Computed values

## ordered Cd₀.₂Zn₀.₈S (space group R3m, no. 160)
Stillinger-Weber (force field) results
bulk modulus: 79 GPa

## CHfNZr (space group Cm, no. 8), +2% biaxial strain in the (010) plane
DFT (PBE) results
calculated band gap: 0.00 eV

## β-CK₂O₃, +1.5% uniaxial strain along [010]
SevenNet-0 (machine-learned potential) results
energy relative to the unstrained cell: 0.566 meV/atom
uniaxial stress, positive in tension: 0.727 GPa

## N₄O₄Ta₃V (space group Cm, no. 8), on the lattice of Ta3NbN4O4
rSCAN results
hole mass (harmonic mean over directions): 1.168 m_e

## AgBiIn (space group Imm2, no. 44), -2% uniaxial strain along [010]
r2SCAN meta-GGA results
longest distance from Bi to its first shell of neighbours: 3.627 Å
mean transverse strain: 0.772 %

## CaO₂OsSe (space group P4/mmm, no. 123), at 3 GPa
r2SCAN meta-GGA results
density of states within about 0.2 eV of the Fermi level: 0.428 states/eV per atom

## ordered Sn₀.₂Ge₀.₈ (space group R3m, no. 160)
MACE-MPA-0 (machine-learned potential) results
volume: 25.6 Å³ per atom

## ordered MoSe₁.₇₅Te₀.₂₅ (space group Pm, no. 6), +4.5% biaxial strain in the (001) plane
GFN1-xTB (tight binding) results
remark: doubtful: it relaxed to a cell whose proportions differ from the given one's by over 8%
hole mass (harmonic mean over directions): 0.388 m_e
energy relative to the unstrained cell: 34.20 meV/atom
mean in-plane stress, positive in tension: 5.658 GPa

## GaSbSe2Te, sheet
PW91 results
remark: doubtful
electron affinity: 5.18 eV

## CaFCl (space group P63/mmc), +1% biaxial strain in the (11-20) plane
PBE+D3(BJ) results
calculated band gap: 5.66 eV

## Mo₂N₅Ti₂Zr (space group C2/m, no. 12), -2% biaxial strain in the (001) plane
DFT (PBE) results
density of states within about 0.2 eV of the Fermi level: 0.448 states/eV per atom
energy relative to the unstrained cell: 16.05 meV/atom
mean in-plane stress, positive in tension: -12.60 GPa

## CdHf (space group P4/nmm, no. 129)
DFT-LDA results
density of states within about 0.2 eV of the Fermi level: 0.577 states/eV per atom
mean Fermi velocity: 4.491 10⁵ m/s

## Ta2VN3 (space group P-6)
MACE-MPA-0 (machine-learned potential) results
remark: without LO-TO splitting
top optical phonon: 480 cm⁻¹

## HfO₈Si₂Sn (space group Pm, no. 6)
DFT (PBEsol) results
calculated smallest direct gap: 2.301 eV

## LuNbSi₂ (space group Pmc2₁, no. 26)
DFT (PBE) results
density: 7.771 g/cm³
mean distance to the nearest neighbour: 2.574 Å
lattice constant a: 3.778 Å
lattice constant b: 5.291 Å
lattice constant c: 6.928 Å
mean distance from the Lu site to its 7 nearest neighbours: 2.778 Å

## AlNaTe₂ (space group I4/mcm, no. 140), +1.5% uniaxial strain along [100]
DFT (PBE) results
mean electron mass: 0.30 electron masses

## 15R-CSi, +0.5% uniaxial strain along [0001]
GFN1-xTB (tight binding) results
volume: 11.3 Å³ per atom
expt.: unstrained CSi (P3m1): volume = 10.34 Å³/atom (diffraction)

## MgNb₃ (space group Pm3̄n, no. 223)
DFT-LDA results
density of states within about 0.2 eV of the Fermi level: 1.508 states/eV per atom

## Sb₂SiZn (space group R3m, no. 160)
DFT (PBE) results
density: 4.891 g/cm³
mean distance to the nearest neighbour: 2.612 Å
lattice constant a: 4.337 Å
lattice constant c: 21.07 Å
mean distance from the Sb site to its 4 nearest neighbours: 2.654 Å

## CdCu₂O₄Sn (space group P3̄m1, no. 164)
r2SCAN meta-GGA results
net moment: 0.07 μB per atom

## Ag₂InNi (space group P3m1, no. 156)
PET-OMat-S (machine-learned potential) results
volume: 17.6 Å³ per atom

## B₄ThV (space group Cmmm, no. 65)
WC results
density of states within about 0.4 eV of the Fermi level: 0.272 states/eV per atom

## CoCuSnBi (space group P3m1)
r2SCAN+rVV10 results
remark: doubtful: it includes the strain energy of another functional's geometry
energy of formation: 0.15 eV per atom

## Al₄CdO₇ (space group C2/c, no. 15), +2.4% uniaxial strain along [100]
DFT (PBEsol) results
mean electron mass: 0.40 electron masses